First-principles data

* orthorhombic ordered Sn₀.₅Ge₀.₅O₂ (No. 65): HSE06@PBE calculated min. direct gap 2.803 eV
* β-CuCl, (101̄0) face, 6.6 Å film: vdW-DF ionization energy 5.40 eV
* NaLiN2O6 (R-3), Zn substituting for Li, 1 in 4: GGA-PBE a-axis length 4.912 Å, c 16.44 Å, average distance from the dopant site to its 6 nearest neighbors 2.151 Å, change in average atomic volume 0.112 %
* orthorhombic ordered AgCl₀.₆Br₀.₄ (No. 71): GGA-PBEsol a-axis length 3.922 Å, cell parameter along the b axis 5.552 Å, c 19.51 Å, crystallographic density D_x 6.298 g cm⁻³, average nearest-neighbor distance 2.731 Å, shortest interatomic distance 2.708 Å
* half-Heusler TaFeSb (No. 216): WC (remark: doubtful: it includes the strain energy of another functional's geometry) ΔE_f -0.24 eV per atom
* tetragonal Sr₂CuO₄ (No. 139), (001) face, 12.2 Å film: GGA-PBEsol work function φ 3.81 eV
* cassiterite (SnO₂), (001) face, 6.5 Å film: HSE calculated E_g 2.22 eV; vs experimental value: SnO2 (P42/mnm): band gap = 3.5 eV (n-type electrode)
* orthorhombic CrTaO₄ (No. 65): PET-OMat-S (machine-learned potential) lowest optical-branch frequency at the BZ center (negative for an imaginary mode) 43.17 cm-1
* rhombohedral ordered SnS₀.₂Se₀.₈ (No. 166), (112̄0) face, 6.3 Å film: GGA-PBEsol specific surface energy 0.54 J m-2
* monoclinic ordered W₀.₂₅Mo₀.₇₅Se₀.₂₅S₀.₂₅Te₁.₅ (No. 6): rev-vdW-DF2 crystallographic density D_x 7.801 g cm⁻³, average nearest-neighbor distance 2.605 Å, a-axis length 5.979 Å, cell parameter along the b axis 3.460 Å, c 13.87 Å, interaxial angle β in the conventional cell 90.05 deg
* cubic Pd (No. 225): LAK directionally averaged bare plasma frequency 6.569 eV, ρ × λ (directional average) 5.206 10⁻¹⁶ Ω m²; vs experimental value: plasma energy = 5.46 eV (Drude fit by eye to infrared optical constants)
* eta-AuSn₄ (No. 68), platinum replacing gold, 16.7% Pt: AM05 density of states within about 0.4 eV of the Fermi energy 0.361 states/eV per atom